| Crystal | Space group | Case | Theory | Remark | Result | measured |
|---|---|---|---|---|---|---|
| tetragonal UCuP₂ | I4/mmm | ε_biax = +4.5% in the (001) plane, all other strains zero | PBEsol+SOC | doubtful | N(E) within ~0.2 eV of E_F 1.413 states/eV per atom; maximum spin magnetic moment on a single atom 1.211 Bohr magnetons; maximum absolute site-resolved orbital moment m_orb 1.726 Bohr magnetons | - |
| monoclinic HfZr₃S₈ | C2/m | - | PET-OMat-S+D3(BJ) (machine-learned potential) | - | cell volume per atom 21.7 Å3/atom | - |
| Li | Im-3m | - | MACE-MPA-0 (machine-learned potential) | - | Voigt–Reuss–Hill shear modulus 8.56 GPa; VRH-averaged elastic modulus E 22.01 GPa; elastic modulus C11 21.86 GPa; elastic modulus C12 14.66 GPa; elastic modulus C44 15.10 GPa; Poisson's ratio (Hill) 0.285 | shear modulus = 4.24 GPa, Young's modulus = 11.47 GPa, C11 = 13.5 GPa (cubic, single crystal, 298 K, adiabatic), C12 = 11.3 GPa (bcc, single crystal, 298 K, adiabatic), C44 = 8.78 GPa (bcc, single crystal, 298 K), Poisson's ratio = 0.36 (bcc, 298 K) |
| foordite tin niobate | - | under uniaxial strain of -2.4% in the [100] direction | BEEF-vdW | - | computed band gap 1.75 eV | unstrained SnNb2O6 (C2/c): band gap = 2.4 eV |
| monoclinic Cd₆SnS₃Se₄ | Cm | (001) biaxial strain, ε = -2% | PET-OMAD-S (machine-learned potential) | - | cell volume per atom 21.3 Å3/atom | - |
| tetragonal LaCdIn₅ | P4/mmm | - | r2SCAN+SOC | - | computed band gap 0.00 eV | - |
| orthorhombic-I ZrO2 | Pbca | +4.5% shear strain between [010] and [001] | DFT-r2SCAN | - | conduction-band effective mass 1.41 m₀ | - |
| tetragonal Sc₄ZrN₅ | I4/m | - | DFT-PBEsol | - | ΔE_f -2.09 eV atom⁻¹ | - |